AgInTe2 (I-42d): theory against experiment

Highest zone-center phonon (calculated without LO-TO splitting)
- calculated, PET-OMAD-S (machine-learned potential): 165.7 cm⁻¹
- calculated, AM05: 165.2 cm⁻¹
- calculated, PBE+D3: 167.1 cm⁻¹
- calculated, MACE-MPA-0+D3(BJ) (machine-learned potential): 166 cm⁻¹
- calculated, PET-MAD-S 1.6 (machine-learned potential): 159.4 cm⁻¹
- calculated, HSE06 hybrid DFT: 165.2 cm⁻¹
- calculated, r2SCAN meta-GGA: 163.9 cm⁻¹
- calculated, PET-OMat-S (machine-learned potential): 152.7 cm⁻¹
- calculated, r2SCAN+rVV10: 168 cm⁻¹
- calculated, DFT-LDA: 171.4 cm⁻¹
- calculated, MACE-MPA-0 (machine-learned potential): 152.9 cm⁻¹
- calculated, GGA-PBE: 154.4 cm⁻¹
- calculated, HISS: 172 cm⁻¹
- calculated, GGA-PBEsol: 164.9 cm⁻¹
- expt.: 168 cm⁻¹ (far-infrared reflectivity)

Hole mobility at 300 K
- calculated, AMSET without the carriers' screening of phonons (r2SCAN's bands fitted to HSE06's, with spin-orbit coupling): 115 cm²/(V s)
- expt.: 5.83 cm²/(V s) (polycrystal, 96% dense, 5.2e+16 carriers per cm³, 295 K, Hall mobility, Hall effect)
- expt.: 100 cm²/(V s)

Transverse speed of sound
- calculated, GGA-PBEsol: 1.551 km/s
- calculated, PET-OMat-S (machine-learned potential): 1.476 km/s
- calculated, r2SCAN+D3(BJ): 1.532 km/s
- calculated, PET-MAD-S 1.6+D3(BJ) (machine-learned potential): 1.311 km/s
- calculated, r2SCAN meta-GGA: 1.566 km/s
- calculated, PET-MAD-S 1.6 (machine-learned potential): 1.361 km/s
- calculated, DFT-LDA: 1.561 km/s
- calculated, WC: 1.499 km/s
- calculated, r2SCAN+rVV10: 1.52 km/s
- calculated, SevenNet-l3i5 (machine-learned potential): 1.451 km/s
- calculated, PET-OMAD-S (machine-learned potential): 1.639 km/s
- calculated, GGA-PBE: 1.54 km/s
- calculated, PET-OMAD-S+D3(BJ) (machine-learned potential): 1.537 km/s
- calculated, SevenNet-l3i5+D3(BJ) (machine-learned potential): 1.269 km/s
- expt.: 1.5 km/s (at room temperature, by ultrasonic pulse-echo, on a polycrystal)

Mean speed of sound
- calculated, r2SCAN+rVV10: 1.71 km/s
- expt.: 1.704 km/s (polycrystal)
- expt.: 1.691 km/s (polycrystal, 295 K, Debye average of ultrasonic pulse-echo speeds)

Volume
- calculated, HISS+SOC: 33.75 Å³/atom
- calculated, PBE0: 34.12 Å³/atom
- calculated, MACE-MPA-0 (machine-learned potential): 35.09 Å³/atom
- calculated, r2SCAN meta-GGA: 34.09 Å³/atom
- calculated, GGA-PBE: 35.05 Å³/atom
- calculated, MACE-MPA-0+D3(BJ) (machine-learned potential): 33.47 Å³/atom
- calculated, DFT-LDA: 31.85 Å³/atom
- calculated, rev-vdW-DF2: 34.16 Å³/atom
- calculated, GGA-PBEsol: 33 Å³/atom
- calculated, revPBE+D3: 33.01 Å³/atom
- calculated, r2SCANh: 33.93 Å³/atom
- calculated, HSE06+D3: 32.32 Å³/atom
- calculated, vdW-DF2: 38.58 Å³/atom
- calculated, BLYP: 37.69 Å³/atom
- expt.: 33.02 Å³/atom (diffraction)

Thermal expansion at 300 K
- calculated, GGA-PBEsol: 5.195 10⁻⁶/K
- calculated, PET-OMAD-S (machine-learned potential): 11.07 10⁻⁶/K
- calculated, r2SCAN meta-GGA: 7.234 10⁻⁶/K
- expt.: 4.3 10⁻⁶/K (chalcopyrite, polycrystal)
- expt.: 5.5 10⁻⁶/K

Formation energy
- calculated, HSE06, corrected for spin-orbit coupling: -0.41 eV/atom
- calculated, DFT-LDA: -0.214 eV/atom
- calculated, r2SCAN meta-GGA: -0.375 eV/atom
- calculated, PBE0: -0.433 eV/atom
- calculated, OFR2: -0.308 eV/atom
- calculated, vdW-DF2: -0.297 eV/atom
- calculated, HSE06 hybrid DFT: -0.417 eV/atom
- calculated, PET-MAD-S 1.6+D3(BJ) (machine-learned potential): -0.34 eV/atom
- calculated, SCAN: -0.306 eV/atom
- calculated, revTPSS: -0.177 eV/atom
- calculated, GGA-PBEsol: -0.222 eV/atom
- calculated, PBE+D3: -0.184 eV/atom
- calculated, vdW-DF3-opt2: -0.204 eV/atom
- calculated, GGA-PBE: -0.29 eV/atom
- expt.: -115.1 kJ/mol, or -0.2982 eV/atom (formation enthalpy, powder, 298 K, solid-state EMF at 420-489 K)

Melting point
- calculated, r2SCAN meta-GGA: 919.9 K
- expt.: 960 K (chalcopyrite)

Lattice constant a
- calculated, RPBE: 6.678 Å
- calculated, PBE0: 6.526 Å
- calculated, HSE06 hybrid DFT: 6.533 Å
- calculated, revPBE+D3: 6.447 Å
- calculated, AM05: 6.446 Å
- calculated, GGA-PBE: 6.568 Å
- calculated, MS2: 6.446 Å
- calculated, r2SCANh: 6.514 Å
- calculated, optB88-vdW: 6.551 Å
- calculated, optB86b-vdW: 6.499 Å
- calculated, r2SCAN meta-GGA: 6.519 Å
- calculated, GGA-PBEsol: 6.431 Å
- calculated, revTPSS: 6.49 Å
- calculated, DFT-LDA: 6.354 Å
- expt.: 6.42 Å (chalcopyrite, 298 K)
- expt.: 6.46 Å

Lattice thermal conductivity at 300 K
- calculated, r2SCAN+rVV10: 1.6 W/(m K)
- calculated, r2SCAN meta-GGA: 2.27 W/(m K)
- calculated, PET-MAD-S 1.6 (machine-learned potential): 1.675 W/(m K)
- calculated, Boltzmann equation in PET-MAD, on a structure that the potential relaxed and DFT didn't, by the Boltzmann equation in a learned potential: 1.79 W/(m K)
- calculated, PET-OMAD-S (machine-learned potential): 2.425 W/(m K)
- calculated, Boltzmann equation in the hybrid HSE06, by the Boltzmann equation in HSE06: 2.36 W/(m K)
- calculated, Boltzmann equation in r2SCAN+rVV10: 1.58 W/(m K)
- calculated, GGA-PBEsol: 2.938 W/(m K)
- calculated, Boltzmann equation in r2SCAN: 1.87 W/(m K)
- expt.: 1.55 W/(m K) (thermal conductivity, chalcopyrite)
- expt.: 1.57 W/(m K) (thermal conductivity, polycrystal, 295 K, less the electrons' part, laser flash)
- expt.: 0.8 W/(m K) (thermal conductivity, chalcopyrite, polycrystal, total thermal conductivity)